Calculated properties

We ran HSE06 on LiIrS2 [P-3m1] and found that its calculated energy band gap is 2.18 eV.
As measured, La2ZnTiO6 (P21/c) has a band gap of 3.9 eV (powder, diffuse reflectance). When La2ZnTiO6 [P21/c] is calculated with GW (G₀W₀@r²SCAN), the calculated energy band gap is 5.00 eV.
When KZr3AsS4 [Pmma] is calculated with r²SCAN+rVV10, the calculated energy band gap is 0.00 eV.
When perovskite-type Sc3InB is calculated with r2SCAN, the calculated energy band gap is 0.00 eV.
We ran HSE06 on Dion–Jacobson layered perovskite CsBa2Ta3O10 and found that its calculated energy band gap is 3.50 eV.
Experimentally, Ti2O3 (corundum, R-3c) has a band gap of 0.2 eV (298 K). When Ti2O3 [Immm] is calculated with r²SCAN+rVV10, the calculated energy band gap is 0.00 eV.
When SnGeS2 [Pmn21] is calculated with HSE06, the calculated energy band gap is 1.30 eV.
When Na6CdO4 [P42/nmc] is calculated with G0W0 with spin-orbit coupling, the calculated energy band gap is 3.65 eV.
We ran HSE06 on Li4Sr3Si2N6 [C2/m] and found that its calculated energy band gap is 3.07 eV.
We ran r2SCAN on Rb2TaNbO6 [Ima2] and found that its calculated energy band gap is 3.76 eV.
We ran HSE06 on NaLiAs2Se4 [Pc] and found that its calculated energy band gap is 1.50 eV.
We ran HSE06 on Li2CoRhS4 [P2/m] and found that its calculated energy band gap is 1.84 eV.
In the lab, AgTe (orthorhombic, Pnma) shows a band gap of 0.73 eV. We ran HSE06 on AgTe [P21/c] and found that its calculated energy band gap is 0.94 eV.
We ran vdW-DF-cx on PbFCl-type BaHCl and found that its calculated energy band gap is 3.22 eV.
When SrGeP2Se6 [P21] is calculated with r²SCAN+rVV10, the calculated energy band gap is 2.21 eV.
When SiPBr [Pmn21] is calculated with HSE06, the calculated energy band gap is 2.79 eV.